First-principles data

Q: What does GGA-PBEsol give for Mg<sub>2</sub>HgO<sub>3</sub> (#15)?
A: The bulk modulus is 140 GPa.

Task: estimate the HSE result for BeZnGeTe<sub>4</sub> (#82).
Answer: calculated lowest direct bandgap 1.361 eV

Q: What does r²SCAN+D3(BJ) give for ordered Si<sub>0.25</sub>Ge<sub>0.75</sub>S<sub>2</sub> (#1)?
A: The formation energy per atom is -0.56 eV/atom.

Task: estimate the r²SCAN result for LiVF6 (C2/m) (-1.2% uniaxial strain along [001]).
Answer: mean atomic volume 12.5 Å³/atom

Q: What does r²SCAN give for Ti<sub>6</sub>Al<sub>3</sub>C<sub>2</sub>N (#8)?
A: The lowest optical-branch frequency at the BZ center (negative for an imaginary mode) is 173.3 cm⁻¹.

Task: estimate the AM05 result for NiMn (#59).
Answer: density of electronic states g(E) within roughly 0.4 eV on either side of the Fermi level 1.458 states/eV per atom

Q: What does CHGNet 0.3.0 (machine-learned potential) give for V<sub>2</sub>Ni<sub>2</sub>PtPd (#25)?
A: The lowest optical-branch frequency at the BZ center (negative for an imaginary mode) is 39.82 cm⁻¹.

Task: estimate the LDA result for Ge<sub>2</sub>PtSe<sub>3</sub>S<sub>3</sub> (#8).
Answer: hole eff. mass (directional harmonic avg.) 0.439 m_e

Q: What does r²SCAN give for zircon-type lutetium orthophosphate (#141) (under uniaxial strain of +3% in the [001] direction)?
A: The energy difference ΔE with respect to the unstrained lattice is 9.610 meV/atom and the σ (uniaxial, tension positive) is 8.670 GPa.

Q: What does TPSSh give for S (sulphur) (#63) (under 4 GPa)?
A: The calculated bandgap is 1.38 eV.
In the lab, S (native sulfur, Fddd) at ambient pressure shows a band gap of 2.6 eV (approximate).

Q: What does HSE give for ordered Sc<sub>0.4</sub>In<sub>0.2</sub>Al<sub>0.4</sub>N (#160)?
A: The calculated lowest direct bandgap is 2.883 eV, the hole eff. mass (directional harmonic avg.) is 0.636 m_e, the isotropic shear modulus μ (Hill approximation) is 149.7 GPa, the Young's modulus (Voigt–Reuss–Hill average) is 369.1 GPa, the elastic constant C<sub>11</sub> is 450.5 GPa and the elastic constant C<sub>12</sub> is 142.0 GPa.

Task: estimate the r²SCAN result for HfNb<sub>2</sub>MoC<sub>4</sub> (#10).
Answer: formation energy per atom -0.62 eV/atom

Q: What does HSE give for tetragonal silver indium diselenide (under biaxial strain of +1.5% in the (110) plane) (remark: without LO-TO splitting)?
A: The maximum zone-center phonon frequency (no LO-TO splitting) is 204 cm⁻¹.
Measurements on unstrained AgInSe2 (I-42d) find a highest zone-centre phonon of 219 cm⁻¹ (single crystal, polarised far-infrared reflectivity at room temperature).

Task: estimate the PET-OMAD-S (machine-learned potential) result for ZnPtPd2 (P4/mmm).
Answer: bulk modulus 187 GPa

Task: estimate the GGA-PBEsol result for CaAu<sub>5</sub>Zn (#119) (remark: without LO-TO splitting).
Answer: maximum zone-center phonon frequency (no LO-TO splitting) 195 cm⁻¹

Q: What does WC give for K<sub>2</sub>RbSc<sub>3</sub>Te<sub>6</sub> (#8) (remark: doubtful: it includes the strain energy of another functional's geometry)?
A: The formation energy per atom is -1.31 eV/atom.

Q: What does HSE give for Cd<sub>3</sub>BeS<sub>2</sub>Te<sub>2</sub> (#160)?
A: The calculated lowest direct bandgap is 0.888 eV.

Task: estimate the HSE result for Li<sub>2</sub>TaBiO<sub>6</sub> (#146) ((0001) biaxial strain, ε<sub>∥</sub> = +1.5%, ε<sub>⊥</sub> = 0).
Answer: calculated lowest direct bandgap 3.121 eV

Task: estimate the GGA-PBEsol result for MgYSc<sub>2</sub>O (#123).
Answer: bulk modulus 83 GPa

Q: What does r²SCAN+D3(BJ) give for KMg<sub>4</sub>As<sub>3</sub> (#166)?
A: The total (electronic + ionic) dielectric constant is 11.6.

Task: estimate the HSE result for Ru3RhSn8 (P422) (+2% biaxial strain in the (100) plane).
Answer: density of electronic states g(E) within roughly 0.4 eV on either side of the Fermi level 0.408 states/eV per atom, energy difference ΔE with respect to the unstrained lattice 11.33 meV/atom and average in-plane stress (tensile positive) 4.537 GPa

Q: What does SevenNet-0 (machine-learned potential) give for ordered Nb<sub>0.2</sub>Ta<sub>0.8</sub> (#139)?
A: The formation energy per atom is -0.01 eV/atom.

Q: What does rVV10 give for ZrSn<sub>2</sub>S<sub>5</sub>Se (#156) ((0001) biaxial strain, ε<sub>∥</sub> = +1.6%, ε<sub>⊥</sub> = 0)?
A: The lowest optical-branch frequency at the BZ center (negative for an imaginary mode) is 20.05 cm⁻¹.

Task: estimate the MN12-L result for ZnGeO<sub>3</sub> (zinc metagermanate) (#38).
Answer: calculated bandgap 1.57 eV